DFT results

According to r²SCAN, MgMn2Ni3As3 [Imm2] has a maximum on-site magnetic moment of 3.74 μ_B, a saturation magnetisation μ_0M_s of 0.65 T, a magnitude of the spin polarization at the Fermi level of 49 % and an energy by which FM order is favored over the best competing order of 42 meV per magnetic atom.

At the GGA-PBE level, BaGdF5 [C2/c] shows a maximum on-site magnetic moment of 6.83 μ_B, a saturation magnetisation μ_0M_s of 0.73 T and an energy by which FM order is favored over the best competing order of -0.2 meV per magnetic atom.

As measured, VFe (Pm-3m) has an ordered moment of 0.9 μB (for Fe, ordered alloy, sublattice average, slight atomic disorder, neutron diffraction) and a net moment of 0.41 μB/atom (roughly). According to r²SCAN, CsCl-type VFe has a maximum on-site magnetic moment of 2.47 μ_B, a saturation magnetisation μ_0M_s of 0.37 T and a magnitude of the spin polarization at the Fermi level of 28 %.

At the r²SCAN+U level, KCo2O3 [Cc] shows a maximum on-site magnetic moment of 2.74 μ_B, a saturation magnetisation μ_0M_s of 0.14 T and an energy by which FM order is favored over the best competing order of -133 meV per magnetic atom.

At the r²SCAN level, Ag2Cu7O8 [Pmmm] shows a maximum on-site magnetic moment of 0.62 μ_B.

According to r²SCAN+U+rVV10, CoThI6 [P-1] has a maximum on-site magnetic moment of 2.64 μ_B, a saturation magnetisation μ_0M_s of 0.00 T and an energy by which FM order is favored over the best competing order of -1 meV per magnetic atom.

In experiments on CuMnO2 (C2/m), the ordered moment is 3.03 μB (for Mn, roughly, at 4 K, by neutron diffraction, on a powder). According to r²SCAN+U, crednerite CuMnO2 has a maximum on-site magnetic moment of 3.39 μ_B, a saturation magnetisation μ_0M_s of 0.00 T and an energy by which FM order is favored over the best competing order of -26 meV per magnetic atom.

At the r²SCAN level, Fe11Rh2Pt3 [Pm-3m] shows a maximum on-site magnetic moment of 3.23 μ_B, a saturation magnetisation μ_0M_s of 2.07 T, a magnitude of the spin polarization at the Fermi level of 60 % and an energy by which FM order is favored over the best competing order of 110 meV per magnetic atom.

According to r²SCAN+U, VReCl6 [P-31m] has a maximum on-site magnetic moment of 2.53 μ_B and a saturation magnetisation μ_0M_s of 0.32 T.

According to r²SCAN, MnRhPdAs [P4/nmm] has a maximum on-site magnetic moment of 4.04 μ_B, a saturation magnetisation μ_0M_s of 0.85 T, a magnitude of the spin polarization at the Fermi level of 49 % and an energy by which FM order is favored over the best competing order of 45 meV per magnetic atom.

At the r²SCAN level, Mg3Co4Ge4 [Immm] shows a maximum on-site magnetic moment of 1.38 μ_B and a magnitude of the spin polarization at the Fermi level of 0.0 %.

According to HSE06+D3, NbVO4 [I4_1md] has a maximum on-site magnetic moment of 1.51 μ_B and a saturation magnetisation μ_0M_s of 0.36 T.

At the GGA-PBE level, CaYAs [Pnma] shows a maximum on-site magnetic moment of 0.51 μ_B, a saturation magnetisation μ_0M_s of 0.28 T, a magnitude of the spin polarization at the Fermi level of 44 % and an energy by which FM order is favored over the best competing order of 33 meV per magnetic atom.

According to r²SCAN, VMnB2 [C2/c] has a maximum on-site magnetic moment of 2.19 μ_B, a saturation magnetisation μ_0M_s of 0.66 T, a magnitude of the spin polarization at the Fermi level of 29 % and an energy by which FM order is favored over the best competing order of 39 meV per magnetic atom.

When CsCrCl3 (phase not stated) is measured, the ordered moment is 3.2 μB (for Cr, neutron diffraction). According to r²SCAN+U, cesium chromium trichloride (CsCrCl3) [C2/c] has a maximum on-site magnetic moment of 3.43 μ_B, a saturation magnetisation μ_0M_s of 0.00 T and an energy by which FM order is favored over the best competing order of -37 meV per magnetic atom.

According to GGA-PBE, NaMnCrCl6 [R3] has a maximum on-site magnetic moment of 4.32 μ_B, a saturation magnetisation μ_0M_s of 0.10 T and an energy by which FM order is favored over the best competing order of -7 meV per magnetic atom.